Simulation summary

When Sr2Fe2O5 (Ima2) is calculated with r2SCAN+U, the highest longitudinal piezoelectric charge constant is 4.6 pC/N, the piezoelectric coefficient e33 along the direction of its maximum is 0.56 C/m², the largest transverse piezoelectric stress coefficient e31,f of a film clamped in plane is 0.74 C/m², the hydrostatic charge constant (dh) is 0.9 pC/N, the lowest principal piezoelectric d coefficient (E ∥ polar axis) is -3.5 pC/N and the largest shear piezoelectric strain constant is 8.9 pC/N. We ran Boltzmann equation in r2SCAN+rVV10 on hexagonal gallium telluride and found that its relative coherence contribution to the lattice thermal conductivity at 300 K (BTE, r2SCAN) is 0.29 %, its max-to-min anisotropy ratio of the phonon thermal conductivity at 300 K from r²SCAN BTE calculations is 10.00, its κ_lat along the lowest-conductivity axis (T = 300 K, BTE, r²SCAN) is 1.80 W/(m K), its mean phonon Γ/ω at 300 K (r2SCAN BTE) is 0.63 % and its κl,avg (300 K, phonon BTE, r2SCAN) is 12.57 W/(m K). In experiments on GaTe (C2/m), the thermal conductivity is 8 W/(m K) (single crystal, 300 K, laser flash). We ran r2SCAN on intermetallic Y4PtIn (F-43m) and found that its formation enthalpy is -0.76 eV atom⁻¹. When the yttrium copper scandium telluride YCu2ScTe4 (P3m1) is calculated with r2SCAN+rVV10, the net spin moment is 0.00 μ_B/atom. When Sc2CuGa8 (P4/mmm) is calculated with r2SCAN, the mean atomic volume is 16.7 Å³ per atom. We ran r2SCAN+rVV10 on SrGeOSe2 (P2_12_12_1) and found that its lattice contribution to the thermal conductivity at 300 K, maximized over direction (Boltzmann equation, r2SCAN functional) is 1.26 W/(m K). When an intermetallic Sc3Zr2In3(10-12) slab (P6_3/mcm) is calculated with r2SCAN, the surface energy per unit area is 1.31 J/m2. When intermetallic Ba3Ag2Au3 (Cmcm) is calculated with r2SCAN+rVV10, the net spin moment is 0.00 μ_B/atom. We ran anisotropic Eliashberg theory in r2SCAN on intermetallic TiSn2 (Fddd) and found that its anisotropic Eliashberg Tc (r2SCAN) is 3.7 K. When the sodium nickel oxide Na2Ni3O5 (P-1) (start: HSE06) is calculated with spin-polarised G0W0@HSE06 (with PBEsol+U's spin-orbit coupling added), the HSE06+G0W0 band gap with spin-orbit coupling is 0.97 eV, the CBM spin splitting (G0W0+SOC, HSE06 starting point) is 0.00 eV and the E(lowest empty d) − E_CBM (G₀W₀/HSE06 + SOC) is 0.00 eV. When RbCu5Se3 (Pmma) is calculated with r2SCAN, the mean atomic volume is 19.9 Å³ per atom. We ran HSEsol on CdAsP (I212121) and found that its mean atomic volume is 23.0 Å³ per atom. When AgCuZnSiTe4 (I-4) (temperature: 300) is calculated with r2SCAN+rVV10, the lattice thermal conductivity along the c axis at 300 K (BTE, r2SCAN) is 3.18 W/(m K). When a Cs2HgSbBr6(110) slab (Fm-3m) is calculated with r2SCAN+rVV10, the surface energy per unit area is 0.17 J/m2. When Y4IrTe (Pnma) is calculated with r2SCAN, the signed spin polarisation of the current (majority +, minority −) is 39 %, the minimum plasma energy ħω_p over all directions is 0.87 eV, the highest Drude plasma frequency along any direction is 2.40 eV, the ρ0λ is 42.5 10⁻¹⁶ Ω m², the ρλ along the best axis is 20.9 10⁻¹⁶ Ω m² and the ρ0λ along the worst transport axis is 110.9 10⁻¹⁶ Ω m². When the potassium copper vanadium selenide KCu2VSe4 (Ama2) is calculated with an optimally tuned hybrid with spin-orbit coupling, the calculated band gap is 1.98 eV.